Computed values

tetragonal Ir₂LaSn₂ (space group I4/mmm, no. 139) by HSE06 -> bulk modulus 126 GPa
monoclinic GaInK₂Sb₂ (space group Cm, no. 8) by PET-MAD-S 1.6 (machine-learned potential) -> bulk modulus 20 GPa
TiAg2Al (space group Fm-3m) by HSE06 -> bulk modulus 123 GPa
orthorhombic Hf₃InO (space group Cmcm, no. 63) by MACE-MPA-0 (machine-learned potential) -> bulk modulus 137 GPa
orthorhombic FeIr₃Nb₂ (space group Cmmm, no. 65) by r²SCAN -> bulk modulus 265 GPa
BSiAsN4 (space group R3) by PET-OMat-S (machine-learned potential) -> bulk modulus 179 GPa
rhombohedral CaO₈Rb₂Se₂ (space group R3̄m, no. 166) by PBEsol -> bulk modulus 43 GPa
trigonal Au₂Li₇ (space group P3̄1m, no. 162) by HSE06 -> bulk modulus 28 GPa
tetragonal IrMnRhTa (space group I4̄m2, no. 119) by PBEsol -> bulk modulus 242 GPa
hexagonal MgTe₂Zr (space group P6₃/mmc, no. 194) by PBEsol -> bulk modulus 70 GPa
tetragonal FeLu₄Zn₃ (space group P4/mmm, no. 123), lattice fixed to that of Sc₄FeZn₃ by PET-OMat-S (machine-learned potential) -> bulk modulus 112 GPa
Rh4Ga3Ge (space group R3) by MACE-MPA-0 (machine-learned potential) -> bulk modulus 159 GPa
WPt6Ga (space group P4/mmm) by r²SCAN -> bulk modulus 260 GPa
orthorhombic Au₅W (space group Cmmm, no. 65) by EAM (force field) (remark: doubtful: it relaxed to a cell whose proportions differ from the given one's by over 8%) -> bulk modulus 160 GPa
orthorhombic BiTa₅ (space group Cmmm, no. 65) by PET-MAD-S 1.6 (machine-learned potential) -> bulk modulus 162 GPa
orthorhombic Al₅SnSr₄ (space group Amm2, no. 38) by r²SCAN -> bulk modulus 37 GPa
hexagonal Pd₃V (space group P6₃/mmc, no. 194) by MACE-MPA-0 (machine-learned potential) -> bulk modulus 158 GPa; vs experimental value: Pd3V (I4/mmm): bulk modulus = 180.3 GPa (ultrasonic sound velocities at 10 MHz)
MgSc2SnO (space group P4/mmm) by MACE-MPA-0 (machine-learned potential) -> bulk modulus 71 GPa
Ta2AlC MAX phase (space group P63/mmc) by r²SCAN -> bulk modulus 208 GPa; vs experimental value: bulk modulus = 251 GPa (by compression in a diamond-anvil cell)
tetragonal Al₄NbRu₅ (space group P4/mmm, no. 123) by HSE06 -> bulk modulus 231 GPa
monoclinic Al₂Ga₂NP₃ (space group Cm, no. 8) by PBEsol -> bulk modulus 101 GPa
MgHgGe2As4 (space group I-4) by MACE-MPA-0 (machine-learned potential) -> bulk modulus 52 GPa
Co7Sn (space group Fm-3m) by PBEsol -> bulk modulus 205 GPa
Ga5Al3Se7S (space group P3m1) by PET-OMat-S+D3(BJ) (machine-learned potential) -> bulk modulus 31 GPa